DFT results

PBEsol predicts that CsLuC2O6 (space group C2/c) (at 20 GPa) (remark: without LO-TO splitting) has a highest phonon wavenumber at q = 0 (without LO–TO splitting) of 1602 cm^-1. In the lab, unstrained Si (4-layer polytype, P63/mmc) shows a highest zone-centre phonon of 516 cm⁻¹ (powder, Raman at room temperature). SCC-DFTB (tight binding) predicts that hexagonal diamond Si (space group P63/mmc) (+3% biaxial strain in the (0001) plane) (remark: without LO-TO splitting) has a highest phonon wavenumber at q = 0 (without LO–TO splitting) of 497 cm^-1. SevenNet-l3i5 (machine-learned potential) predicts that Ti₂CuNiAl₈ (space group #123) (remark: without LO-TO splitting) has a highest phonon wavenumber at q = 0 (without LO–TO splitting) of 423 cm^-1. Experiment gives unstrained Ge (4-layer polytype, P63/mmc) a highest zone-centre phonon of 299 cm⁻¹ (powder, Raman). PBE gives hexagonal-diamond Ge (under biaxial strain of +3.6% in the (101̄0) plane, other dimensions fixed) (remark: without LO-TO splitting) a highest phonon wavenumber at q = 0 (without LO–TO splitting) of 259 cm^-1. MACE-MPA-0 (machine-learned potential) gives InGa₂N₂As (space group #156) (remark: without LO-TO splitting) a highest phonon wavenumber at q = 0 (without LO–TO splitting) of 543 cm^-1. MACE-MPA-0+D3(BJ) (machine-learned potential) predicts that Sc2HfSiO7 (space group Cm) (remark: without LO-TO splitting) has a highest phonon wavenumber at q = 0 (without LO–TO splitting) of 987 cm^-1. PET-OMat-S (machine-learned potential) predicts that Li₂Zn (space group #191) (remark: without LO-TO splitting) has a highest phonon wavenumber at q = 0 (without LO–TO splitting) of 390 cm^-1. PBEsol gives PbSnSbCl (space group R3m) (+1% biaxial strain in the (0001) plane) (remark: without LO-TO splitting) a highest phonon wavenumber at q = 0 (without LO–TO splitting) of 130 cm^-1. GFN1-xTB (tight binding) predicts that SnSiGe₂ (space group #115) (+3.6% [001] uniaxial strain) (remark: without LO-TO splitting) has a highest phonon wavenumber at q = 0 (without LO–TO splitting) of 322 cm^-1. r2SCAN gives VFe₂Al (space group #225) (-3% [001] uniaxial strain) (remark: without LO-TO splitting) a highest phonon wavenumber at q = 0 (without LO–TO splitting) of 420 cm^-1. SevenNet-0 (machine-learned potential) gives Li₃LaPSb (space group #156) (fixed Li₃LaPAs cell) (remark: without LO-TO splitting) a highest phonon wavenumber at q = 0 (without LO–TO splitting) of 389 cm^-1. PET-OMat-S (machine-learned potential) gives ZrTiN (space group #31) (remark: without LO-TO splitting) a highest phonon wavenumber at q = 0 (without LO–TO splitting) of 537 cm^-1. MACE-MPA-0 (machine-learned potential) predicts that CrFeCoNi (space group Pmm2) (remark: without LO-TO splitting) has a highest phonon wavenumber at q = 0 (without LO–TO splitting) of 238 cm^-1. EAM (force field) predicts that CuCoNi (space group #107) (remark: without LO-TO splitting) has a highest phonon wavenumber at q = 0 (without LO–TO splitting) of 270 cm^-1. Measurements on HgSe (F-43m) find a highest zone-centre phonon of 133 cm⁻¹ (90 K, Raman scattering). PBEsol gives zinc-blende HgSe (space group F-43m) (remark: without LO-TO splitting) a highest phonon wavenumber at q = 0 (without LO–TO splitting) of 123 cm^-1. MACE-MPA-0 (machine-learned potential) predicts that Pt₂Ni₂SiGe₃ (space group #6) (remark: without LO-TO splitting) has a highest phonon wavenumber at q = 0 (without LO–TO splitting) of 310 cm^-1. GFN1-xTB (tight binding) gives Ga4PAs2Sb (space group Amm2) (remark: without LO-TO splitting) a highest phonon wavenumber at q = 0 (without LO–TO splitting) of 284 cm^-1. GFN1-xTB (tight binding) gives Ga3AlAs4 (space group I-42m) (+0.5% biaxial strain in the (100) plane) (remark: without LO-TO splitting) a highest phonon wavenumber at q = 0 (without LO–TO splitting) of 320 cm^-1. SevenNet-0 (machine-learned potential) predicts that B2 CuPd (space group #221) ((001) plane strained biaxially by +2%) (remark: without LO-TO splitting) has a highest phonon wavenumber at q = 0 (without LO–TO splitting) of 194 cm^-1. CHGNet 0.3.0 (machine-learned potential) gives B2 MnNi (remark: without LO-TO splitting) a highest phonon wavenumber at q = 0 (without LO–TO splitting) of 130 cm^-1. SevenNet-0 (machine-learned potential) gives TiTaRu₂ (space group #225) (external pressure of 12 GPa) (remark: without LO-TO splitting) a highest phonon wavenumber at q = 0 (without LO–TO splitting) of 197 cm^-1. PBEsol gives YSc₂Al₃N₆ (space group #12) ((001) plane strained biaxially by +2%) (remark: without LO-TO splitting) a highest phonon wavenumber at q = 0 (without LO–TO splitting) of 674 cm^-1. PBE predicts that Sc₃BSn (space group #221) (-2% [111] uniaxial strain) (remark: without LO-TO splitting) has a highest phonon wavenumber at q = 0 (without LO–TO splitting) of 479 cm^-1. In the lab, PtS2 (P-3m1) shows a highest zone-centre phonon of 343 cm⁻¹ (film, Raman). PBE+D3(BJ) predicts that PtS₂ (space group #164) (-1.6% [11̄00] uniaxial strain) (remark: without LO-TO splitting) has a highest phonon wavenumber at q = 0 (without LO–TO splitting) of 334 cm^-1. PET-OMat-S (machine-learned potential) predicts that tetragonal TiH₂ ((110) plane strained biaxially by +1%) (remark: without LO-TO splitting) has a highest phonon wavenumber at q = 0 (without LO–TO splitting) of 1280 cm^-1. PET-MAD-S 1.6 (machine-learned potential) gives NbMo₃N₄ (space group #10) (remark: without LO-TO splitting) a highest phonon wavenumber at q = 0 (without LO–TO splitting) of 559 cm^-1. PBE gives KCuH3 (space group I4/mcm) (remark: without LO-TO splitting) a highest phonon wavenumber at q = 0 (without LO–TO splitting) of 1537 cm^-1. PBEsol predicts that zircon-type ScPO4 (space group I41/amd) (+1% biaxial strain in the (001) plane, other dimensions held) (remark: without LO-TO splitting) has a highest phonon wavenumber at q = 0 (without LO–TO splitting) of 1040 cm^-1. In the lab, unstrained Sb (R-3m) shows a highest zone-centre phonon of 150.8 cm⁻¹ (single crystal, 290 K, femtosecond pump-probe reflectivity). PBEsol gives rhombohedral Sb (space group R-3m) (-1% biaxial strain in the (0001) plane) (remark: without LO-TO splitting) a highest phonon wavenumber at q = 0 (without LO–TO splitting) of 138 cm^-1. In the lab, unstrained Sb2Te3 (rhombohedral, R-3m) shows a highest zone-centre phonon of 165 cm⁻¹ (Raman spectroscopy). LDA gives Sb₂Te₃ (space group #166) (-0.75% [112̄0] uniaxial strain) (remark: without LO-TO splitting) a highest phonon wavenumber at q = 0 (without LO–TO splitting) of 168 cm^-1. PBEsol gives LiPbSi (space group P63/mmc) (remark: doubtful; without LO-TO splitting) a highest phonon wavenumber at q = 0 (without LO–TO splitting) of 314 cm^-1. PET-OMAD-S (machine-learned potential) gives MoZr₂C₂N (space group #156) (remark: without LO-TO splitting) a highest phonon wavenumber at q = 0 (without LO–TO splitting) of 626 cm^-1.